{"formula": "TlMgPO4·6H2O", "sg": "Pmn21", "xc": "hybrid DFT (HSE06)", "theoretical smallest direct gap [eV]": 6.22, "theoretical Eg (with SOC) [eV]": 5.72, "theoretical smallest direct gap including spin–orbit coupling (SOC) [eV]": 5.83}
{"formula": "C18H15ClN2O2", "sg": "P-1", "xc": "r2SCAN+rVV10", "theoretical smallest direct gap [eV]": 3.31}
{"formula": "Te6Tl3TmY2", "sg": "C2/m", "xc": "hybrid DFT (HSE06)", "remark": "4f levels left out", "theoretical smallest direct gap [eV]": 1.59, "theoretical Eg (with SOC) [eV]": 0.87, "theoretical smallest direct gap including spin–orbit coupling (SOC) [eV]": 1.36}
{"formula": "AcO2SSc", "sg": "P4mm", "xc": "hybrid DFT (HSE06)", "theoretical smallest direct gap [eV]": 4.87, "theoretical Eg (with SOC) [eV]": 4.35, "theoretical smallest direct gap including spin–orbit coupling (SOC) [eV]": 4.72}
{"formula": "ordered Cs0.5K0.5FeS2", "sg": "C2", "xc": "hybrid DFT (HSE06)", "theoretical smallest direct gap [eV]": 2.67}
{"formula": "vacancy-ordered double perovskite cesium platinum iodide", "xc": "hybrid DFT (HSE06)", "theoretical smallest direct gap [eV]": 1.18, "theoretical Eg (with SOC) [eV]": 1.04, "theoretical smallest direct gap including spin–orbit coupling (SOC) [eV]": 1.22, "measured": "optical gap 1.3 eV (powder, UV-vis-NIR with integrating sphere)"}
{"formula": "cubic BaF2", "sg": "Fm-3m", "xc": "GW (G0W0 from r2SCAN)", "theoretical smallest direct gap [eV]": 10.57, "VBM quasiparticle weight Z": 0.80, "Z(CBM)": 0.89, "theoretical Eg (with SOC) [eV]": 10.44, "theoretical smallest direct gap including spin–orbit coupling (SOC) [eV]": 10.52, "measured": "smallest direct gap 11.0 eV (far-UV reflectance), band gap 10.6 eV (probably a direct gap, at 298 K, by two-photon absorption)"}
{"formula": "La2N2Te2Zr", "sg": "I4/mmm", "xc": "hybrid DFT (HSE06)", "theoretical smallest direct gap [eV]": 1.07, "theoretical Eg (with SOC) [eV]": 0.84, "theoretical smallest direct gap including spin–orbit coupling (SOC) [eV]": 0.84}
{"formula": "ordered LaAs0.25P0.75", "sg": "Cmmm", "xc": "hybrid DFT (HSE06)", "theoretical smallest direct gap [eV]": 0.07, "theoretical Eg (with SOC) [eV]": 0.00}
{"formula": "lithium perchlorate (LiClO4)", "sg": "Pnma", "xc": "hybrid DFT (HSE06)", "theoretical smallest direct gap [eV]": 8.39, "theoretical Eg (with SOC) [eV]": 8.35}
{"formula": "C4H4CuN3O3", "sg": "Pnma", "xc": "hybrid DFT (HSE06)", "theoretical smallest direct gap [eV]": 2.21, "theoretical Eg (with SOC) [eV]": 2.17}
{"formula": "AgCs2I6Pm", "sg": "P-3m1", "xc": "hybrid DFT (HSE06)", "remark": "4f levels left out", "theoretical smallest direct gap [eV]": 3.35, "theoretical Eg (with SOC) [eV]": 3.16, "theoretical smallest direct gap including spin–orbit coupling (SOC) [eV]": 3.22}
{"formula": "Cs2CuS4V", "sg": "Fddd", "xc": "hybrid DFT (HSE06)", "theoretical smallest direct gap [eV]": 2.64, "theoretical Eg (with SOC) [eV]": 2.29}
{"formula": "CrO6PaSi", "sg": "P-31c", "xc": "hybrid DFT (HSE06)", "theoretical smallest direct gap [eV]": 4.03, "theoretical Eg (with SOC) [eV]": 3.85}
{"formula": "AgGeO3", "sg": "Pmma", "xc": "r2SCAN+rVV10", "theoretical smallest direct gap [eV]": 0.80}
{"formula": "Cl6Rb5Tl", "sg": "C2/m", "xc": "hybrid DFT (HSE06)", "theoretical smallest direct gap [eV]": 5.56, "theoretical Eg (with SOC) [eV]": 5.18, "theoretical smallest direct gap including spin–orbit coupling (SOC) [eV]": 5.18}
{"formula": "AuSe2Y", "sg": "Ama2", "xc": "hybrid DFT (HSE06)", "theoretical smallest direct gap [eV]": 1.61, "theoretical Eg (with SOC) [eV]": 1.50, "theoretical smallest direct gap including spin–orbit coupling (SOC) [eV]": 1.57}
{"formula": "BaZnAlF7", "sg": "P21/c", "xc": "hybrid DFT (HSE06)", "theoretical smallest direct gap [eV]": 8.23, "theoretical Eg (with SOC) [eV]": 8.23}
{"formula": "Ba2FO3Sc", "sg": "P4/nmm", "xc": "hybrid DFT (HSE06)", "theoretical smallest direct gap [eV]": 5.25, "theoretical Eg (with SOC) [eV]": 5.00}
{"formula": "F6Na3Zn", "sg": "P21/c", "xc": "hybrid DFT (HSE06)", "theoretical smallest direct gap [eV]": 1.30}
{"formula": "PRhTe", "sg": "P21/c", "xc": "DFT (r2SCAN)", "theoretical smallest direct gap [eV]": 0.69, "theoretical Eg (with SOC) [eV]": 0.15}
{"formula": "C3H6N8O", "sg": "P21/c", "xc": "hybrid DFT (HSE06)", "theoretical smallest direct gap [eV]": 4.35, "theoretical Eg (with SOC) [eV]": 4.35}
{"formula": "ClIMn", "sg": "P21/c", "xc": "r2SCAN+U+rVV10", "theoretical smallest direct gap [eV]": 3.19, "theoretical Eg (with SOC) [eV]": 3.09}
{"formula": "F6MgSn2", "sg": "P21/c", "xc": "DFT (r2SCAN)", "theoretical smallest direct gap [eV]": 4.65, "theoretical Eg (with SOC) [eV]": 4.49}